Calculated properties

[PET-OMat-S (machine-learned potential)] WReO6 (P4/mmm, no. 123), P = 12 GPa: volume per atom = 13.4 Å3/atom
[PET-OMat-S+D3(BJ) (machine-learned potential)] SnGeO3 (C2/m), -0.75% biaxial strain in the (001) plane: volume per atom = 13.3 Å3/atom
[MACE-MPA-0 (machine-learned potential)] SnSi2Ge3 (Cm), Cm order: volume per atom = 24.0 Å3/atom
[PET-OMat-S+D3(BJ) (machine-learned potential)] ScB6N7 (Fmm2, no. 42): volume per atom = 9.2 Å3/atom
[DFT-LDA] PdSi (Pmmn, no. 59): volume per atom = 13.7 Å3/atom; vs lab value: PdSi (Pnma): volume = 14.51 Å³/atom (diffraction)
[PET-OMat-S+D3(BJ) (machine-learned potential)] LuF3 (P-3m1, no. 164): volume per atom = 13.6 Å3/atom
[SevenNet-l3i5 (machine-learned potential)] hcp Li, (11-20) in-plane biaxial strain of +2.4%: volume per atom = 20.5 Å3/atom; vs lab value: unstrained Li (P63/mmc): volume = 21.34 Å³/atom (78 K, diffraction)
[DFT (PBEsol)] bcc V, P = 10 GPa: volume per atom = 12.4 Å3/atom; vs lab value: V (Im-3m) at ambient pressure: volume = 13.86 Å³/atom (diffraction)